DFT results

## monoclinic MoSSe (Cm), +0.75% biaxial strain in the (100) plane
HSE06+D3(BJ) results
remark: without LO-TO splitting
top zone-centre optical mode: 463 cm-1
experimental value: MoSSe (Janus 2H-type monolayer, P3m1): highest zone-centre phonon = 444 cm⁻¹ (monolayer, 10 K, Raman)

## orthorhombic RuSi (Immm)
MACE-MPA-0 (machine-learned potential) results
remark: without LO-TO splitting
top zone-centre optical mode: 394 cm-1

## orthorhombic TiNbGaAl (Pmmm)
r2SCAN meta-GGA results
remark: without LO-TO splitting
top zone-centre optical mode: 333 cm-1

## rock-salt BaTe (Fm-3m), -1.5% biaxial strain in the (110) plane
DFT (PBEsol) results
remark: without LO-TO splitting
top zone-centre optical mode: 108 cm-1

## trigonal NbGaF6 (P312)
r2SCAN meta-GGA results
remark: doubtful: it relaxed to a cell whose proportions differ from the given one's by over 8%; without LO-TO splitting
top zone-centre optical mode: 660 cm-1

## SO2 (Aea2), at 2 GPa
rVV10 results
remark: without LO-TO splitting
top zone-centre optical mode: 1216 cm-1
experimental value: SO2 (Aea2) at ambient pressure: highest zone-centre phonon = 1322 cm⁻¹ (infrared absorption)

## hexagonal GaAs (P63/mmc)
DFT (PBEsol) results
remark: without LO-TO splitting
top zone-centre optical mode: 159 cm-1
experimental value: GaAs (F-43m): highest zone-centre phonon = 268.2 cm⁻¹ (far-infrared ellipsometry)

## rhombohedral V2WTa2 (R-3m)
DFT (PBEsol) results
remark: without LO-TO splitting
top zone-centre optical mode: 244 cm-1

## ilmenite-type LiNbO3 (R-3), +4.5% shear strain between [1-100] and [11-20]
PET-OMat-S (machine-learned potential) results
remark: without LO-TO splitting
top zone-centre optical mode: 754 cm-1
experimental value: unstrained LiNbO3 (R-3): highest zone-centre phonon = 738 cm⁻¹ (powder, Raman scattering)

## orthorhombic YGaAl2N4 (Pmm2), +2.4% uniaxial strain along [010]
MACE-MPA-0+D3(BJ) (machine-learned potential) results
remark: without LO-TO splitting
top zone-centre optical mode: 687 cm-1

## hexagonal Ti5In (P-62m), +1% biaxial strain in the (0001) plane, other dimensions held
HSE06 hybrid DFT results
remark: without LO-TO splitting
top zone-centre optical mode: 263 cm-1

## monoclinic Sr2ZnPBi (P21/m)
PET-OMAD-S+D3(BJ) (machine-learned potential) results
remark: without LO-TO splitting
top zone-centre optical mode: 378 cm-1

## triclinic GaPSSe3 (P1)
PET-MAD-S 1.6 (machine-learned potential) results
remark: without LO-TO splitting
top zone-centre optical mode: 494 cm-1

## hexagonal Si3As4 (P63/m)
DFT (PBEsol) results
remark: without LO-TO splitting
top zone-centre optical mode: 406 cm-1

## tetragonal FePt2Ni (P4/mmm), -1.5% uniaxial strain along [001]
HSEsol results
remark: without LO-TO splitting
top zone-centre optical mode: 250 cm-1

## rhombohedral Ti2NiAl3 (R-3m)
HSE06 hybrid DFT results
remark: without LO-TO splitting
top zone-centre optical mode: 539 cm-1